{"formula": "LuFrTe2", "sg": "P6_3/mmc, No. 194", "xc": "DD-r²SCANH", "calculated smallest valence-to-conduction band gap at the same k-point [eV]": 2.776}
{"formula": "Zr3SSe5", "sg": "P3m1, No. 156", "xc": "r²SCAN+D3(BJ)", "remark": "without LO-TO splitting", "top zone-centre optical mode [1/cm]": 315}
{"formula": "AuSr2As", "sg": "Fm-3m, No. 225", "xc": "LDA", "mean atomic volume [Å^3/atom]": 25}
{"formula": "Hf4ZnCu", "sg": "P4/mmm", "xc": "r²SCAN", "mean atomic volume [Å^3/atom]": 19}
{"formula": "LaSc2Ga3", "sg": "P4/mmm", "case": "-1.6% biaxial strain in the (001) plane", "xc": "PET-OMAD-S (machine-learned potential)", "mean atomic volume [Å^3/atom]": 20}
{"formula": "Sr2RbO6I", "sg": "R-3, No. 148", "xc": "PBEsol+D3(BJ)", "average electronic part of the relative permittivity": 3.251, "direction-averaged n(0)": 1.803, "signed birefringence (n_ε − n_ω)": 0.014}
{"formula": "Pt3ScLu2Li3Ge3", "sg": "Imm2, No. 44", "xc": "PET-OMAD-S (machine-learned potential)", "lowest Γ-point phonon frequency excluding acoustic modes (imaginary reported as negative) [1/cm]": 42.38}
{"formula": "CuNb2CS2", "sg": "P3m1, No. 156", "case": "P = 2.5 GPa", "xc": "LAK", "calculated bandgap [eV]": 0.0}
{"formula": "indium antimonide", "sg": "P4/nmm, No. 129", "case": "keeping the InBi lattice", "xc": "r²SCAN+D3(BJ)", "calculated bandgap [eV]": 0.0, "experimental value": "unstrained InSb (sphalerite, F-43m): band gap 0.17 eV (300 K, direct)"}
{"formula": "Ni5Sn", "sg": "Cmmm", "xc": "PBEsol", "remark": "without LO-TO splitting", "top zone-centre optical mode [1/cm]": 271}
{"formula": "TiLiCsF6", "sg": "P312, No. 149", "xc": "WC", "calculated bandgap [eV]": 5.0}
{"formula": "ZnCuBa2Ge2", "sg": "P-6m2, No. 187", "xc": "optB88-vdW", "mean atomic volume [Å^3/atom]": 28}
{"formula": "Sc3HfAl2Rh6", "sg": "Immm", "xc": "SevenNet-l3i5 (machine-learned potential)", "E_f [eV atom⁻¹]": -1.1}
{"formula": "GaCuMg2Se4", "sg": "I-42m, No. 121", "xc": "HISS+SOC", "calculated bandgap [eV]": 2.6}
{"formula": "Ba2KAsO5", "sg": "Immm, No. 71", "xc": "r²SCAN+rVV10", "E_f [eV atom⁻¹]": -2.2}
{"formula": "K3AlP2", "sg": "Ibam", "case": "+0.8% biaxial strain in the (001) plane", "xc": "HSE06", "calculated smallest valence-to-conduction band gap at the same k-point [eV]": 1.533}
{"formula": "Sr2CrTaO6", "sg": "I4/m", "xc": "HSE06", "remark": "not the ground state", "lattice parameter along the a axis [Å]": 5.557, "unit cell dimension c [Å]": 7.908, "mass density [g/cc]": 6.857, "average nearest-neighbor distance [Å]": 2.108, "average nearest-neighbor distance around Sr (CN = 12) [Å]": 2.787, "experimental value": "a = 5.583 Å (synchrotron X-ray powder diffraction)"}
{"formula": "Fe2CuAgO4", "sg": "P-6m2, No. 187", "xc": "AM05+SOC", "magnetization M [μ_B/atom]": 0.3}
{"formula": "CdHgZn4Se6", "sg": "P3m1", "xc": "PET-OMat-S+D3(BJ) (machine-learned potential)", "remark": "without LO-TO splitting", "top zone-centre optical mode [1/cm]": 234}
{"formula": "CuAgCd", "sg": "I4mm, No. 107", "xc": "SOGGA", "E_f [eV atom⁻¹]": 0.0}
{"formula": "WVGe2Si2", "sg": "C2/m, No. 12", "xc": "PBEsol", "mean atomic volume [Å^3/atom]": 14}
{"formula": "Ni2AuGa", "sg": "P4/mmm", "xc": "PBEsol", "remark": "without LO-TO splitting", "top zone-centre optical mode [1/cm]": 243}
{"formula": "Ga4SbP3", "sg": "P-43m", "xc": "MS-PBEl", "E_f [eV atom⁻¹]": -0.3}
{"formula": "Hf4V3MoGa4", "sg": "I-42m", "xc": "r²SCAN", "mass density [g/cc]": 10.20, "average nearest-neighbor distance [Å]": 2.652, "lattice parameter along the a axis [Å]": 5.251, "unit cell dimension c [Å]": 14.66, "average nearest-neighbor distance around V (CN = 8) [Å]": 2.625, "average nearest-neighbor distance around Mo (CN = 8) [Å]": 2.642}